DFT results

Within r²SCAN+D3(BJ), Bi4Se3 (R-3m) (on the lattice of Sb4Se3) is found to have a density of states N(E) averaged over approximately EF ± 0.4 eV of 0.148 states/eV per atom.
Within r2SCAN, Ca4La2AlInO2 (I4/mmm) is found to have a density of states N(E) averaged over approximately EF ± 0.4 eV of 0.246 states/eV per atom and a highest phonon frequency at q = 0 for the cell used in the calculation of 323.1 cm⁻¹.
YRu2P2 (Fmmm) was studied in r2SCAN, where its density of states N(E) averaged over approximately EF ± 0.4 eV equals 0.348 states/eV per atom and its highest phonon frequency at q = 0 for the cell used in the calculation equals 416.4 cm⁻¹.
Within PBEsol, omega-niobium is found to have a density of states N(E) averaged over approximately EF ± 0.4 eV of 0.996 states/eV per atom and a highest phonon frequency at q = 0 for the cell used in the calculation of 247.9 cm⁻¹.
Ge4SSe7 (P3m1) (on the lattice of Sn4SSe7) was studied in LDA, where its density of states N(E) averaged over approximately EF ± 0.4 eV equals 0.551 states/eV per atom.
Within LDA, monoclinic wolframite-type copper tungstate (+2% biaxial strain in the (010) plane) (remark: not the ground state) is found to have a density of states N(E) averaged over approximately EF ± 0.4 eV of 0.291 states/eV per atom, a spin polarization near EF of -15.41 % and a maximum spin magnetic moment on a single atom of 0.497 Bohr magnetons. Measurements on unstrained CuWO4 (P-1) find an ordered moment of 0.67 μB (for Cu).
In3BiO7 (Cmcm) was studied in PBEsol, where its density of states N(E) averaged over approximately EF ± 0.4 eV equals 0.221 states/eV per atom, its G_VRH equals 55.70 GPa, its polycrystalline Young's modulus (Hill) equals 149.5 GPa, its highest phonon frequency at q = 0 for the cell used in the calculation equals 720.7 cm⁻¹, its Poisson's ratio (Hill) equals 0.342 and its longitudinal sound speed in the polycrystalline material equals 5.438 km s⁻¹.
Ti3V3C2N4 (P3m1) was studied in N12, where its density of states N(E) averaged over approximately EF ± 0.4 eV equals 0.483 states/eV per atom.
Within BEEF-vdW, Y2GaSi (Pm) is found to have a density of states N(E) averaged over approximately EF ± 0.4 eV of 0.651 states/eV per atom and an energy of mixing ΔE_mix (reference states: YGa and YSi, both in space group Cmcm) of -15.88 meV atom⁻¹.
Within PBEsol, CoInO4 (P21/c) is found to have a density of states N(E) averaged over approximately EF ± 0.4 eV of 0.506 states/eV per atom, a spin polarization near EF of -60.08 %, a highest phonon frequency at q = 0 for the cell used in the calculation of 683.3 cm⁻¹ and a maximum spin magnetic moment on a single atom of 0.994 Bohr magnetons.
A15 Zr3Au (Pm-3n) was studied in LDA, where its density of states N(E) averaged over approximately EF ± 0.4 eV equals 1.060 states/eV per atom.
Within r2SCAN, Ge3Sn4 (R3m) is found to have a density of states N(E) averaged over approximately EF ± 0.4 eV of 0.078 states/eV per atom.